DFT results

MgNbFeCo (P4/nmm), 1 + 1 superlattice by DFT-LDA => formation energy -0.09 eV/atom
TiRh$_{4}$Zn$_{2}$Al (P4/mmm) by DFT (PBEsol) => cell volume per atom 13.3 Å³/atom
NpAl$_{2}$ (P6/mmm) by PBEsol+SOC => total magnetic moment per atom 1.00 μB/atom [lab value: NpAl2 (Fd-3m): saturation moment per atom 0.533 μB (0 K)]
LiCaCl$_{3}$ (R3c) by r2SCAN meta-GGA => formation energy -2.45 eV/atom
CoPdB$_{2}$ (Pmc2$_{1}$), 1 + 1 superlattice by r2SCAN meta-GGA => compression modulus 240 GPa
FeNiGe$_{2}$ (P6/mmm), 1 + 1 superlattice by r2SCAN meta-GGA => mean density of states in a window of roughly ±0.4 eV centred on E$_{F}$ 0.524 states/eV per atom, spin polarization P close to the Fermi level -1.62 %, max. atomic spin moment m$_{s}$ 2.344 μ_B
SrLaNO (R3m) by HSE06 hybrid DFT => cell volume per atom 18.0 Å³/atom
Mn$_{4}$Fe$_{2}$Pb$_{3}$Ge$_{3}$ (Pmmm), 1 + 1 superlattice by DFT (PBEsol) => total magnetic moment per atom 0.95 μB/atom
GeS$_{2}$ (P2$_{1}$/c) by rev-vdW-DF2 => cell volume per atom 24.2 Å³/atom [lab value: GeS2 (I-42d): volume 22.88 Å³/atom (diffraction)]
Sc3Ru2Co (P4/mmm) by r2SCAN meta-GGA => mean density of states in a window of roughly ±0.4 eV centred on E$_{F}$ 0.652 states/eV per atom
Zr$_{2}$Al (Cmcm) by r2SCAN meta-GGA => cell volume per atom 20.7 Å³/atom
Hg$_{4}$SrBiAs (R3m), 1 + 1 superlattice by LAK (remark: doubtful: it includes the strain energy of another functional's geometry) => formation energy 0.03 eV/atom
Cd2SeS (P3m1), 1 + 1 superlattice by HSE06 hybrid DFT => calculated band gap 1.75 eV
Hf3Zr3FeSe2 (P-62m), 1 + 1 superlattice by MACE-MPA-0 (machine-learned potential) => cell volume per atom 19.3 Å³/atom
BaMgSbH (P4/nmm) by HSE06 hybrid DFT => cell volume per atom 25.6 Å³/atom
ordered Ba$_{0.25}$Sr$_{0.5}$Ca$_{0.25}$Ir (Pm), 1 + 1 superlattice by DFT-LDA (remark: doubtful: it includes the strain energy of another functional's geometry) => formation energy -0.11 eV/atom
L12 FePt$_{3}$ (Pm$\bar{3}$m) by DFT (PBEsol) (remark: not the ground state; doubtful) => orbital part of the moment on the most strongly magnetic element 0.078 μ_B
Te2As2S, sheet, two layers, turned 180°, Te over S by sX-LDA => calculated band gap 1.00 eV
PtMn$_{4}$ (I4/m) by DFT (PBEsol) (remark: not the ground state; doubtful: two programs disagree under PBEsol) => reflectance at 589 nm 70.95 %, imaginary refractive index (589 nm) 5.418, imaginary refractive index (193 nm) 2.378
Cs$_{2}$MoI$_{6}$ (P$\bar{3}$m1) by SCAN => calculated band gap 0.00 eV
Sr$_{2}$Pd$_{2}$Ga (Fdd2) by DFT (PBEsol) => cell volume per atom 23.5 Å³/atom
CoRuNiAl (P4/mmm), 2 + 2 superlattice by TM => mean density of states in a window of roughly ±0.4 eV centred on E$_{F}$ 0.898 states/eV per atom, spin polarization P close to the Fermi level -16.76 %, max. atomic spin moment m$_{s}$ 1.183 μ_B
UAsS (P4/nmm) by r2SCAN meta-GGA => mean density of states in a window of roughly ±0.4 eV centred on E$_{F}$ 0.774 states/eV per atom, spin polarization P close to the Fermi level 77.42 %, max. atomic spin moment m$_{s}$ 2.549 μ_B [lab value: ordered moment 1.24 μB (for U, by neutron scattering)]
DyH$_{3}$ (P6$_{3}$/mmc) by DFT (PBEsol) => mean density of states in a window of roughly ±0.4 eV centred on E$_{F}$ 1.266 states/eV per atom, spin polarization P close to the Fermi level -96.43 %, max. atomic spin moment m$_{s}$ 4.802 μ_B
VNiSi (P63/mmc) by DFT (PBEsol) => formation energy -0.56 eV/atom
MgCdAt4 (I-4), 1 + 1 superlattice by HSE06 hybrid DFT (remark: doubtful) => c-axis length 12.28 Å
NaAgCu$_{2}$Zr$_{2}$S$_{6}$ (C2/m), 2 + 2 superlattice by DFT (PBEsol) => cell volume per atom 18.2 Å³/atom
NbMoW$_{6}$ (Pmmn), 2 + 2 superlattice by r2SCAN+rVV10+SOC => mean density of states in a window of roughly ±0.4 eV centred on E$_{F}$ 0.398 states/eV per atom
Ta3Nb3Zn2 (R-3), 2 + 2 superlattice by r2SCAN meta-GGA => formation energy 0.02 eV/atom
KTiO$_{3}$ (C2/m) by DFT (PBEsol) (remark: doubtful) => hole eff. mass (directional harmonic avg.) 3.093 m_0
MoWCo8Pt2 (P-4m2), 1 + 1 superlattice by PBEsol+DMFT => long-time d-shell moment in the paramagnet (maximum over sites) 0.565 μ_B, largest unscreened (instantaneous) d-shell local moment 1.819 μ_B, QP mass enhancement 1.772
CeAgOS (P4/nmm) by MACE-MPA-0 (machine-learned potential) => cell volume per atom 17.9 Å³/atom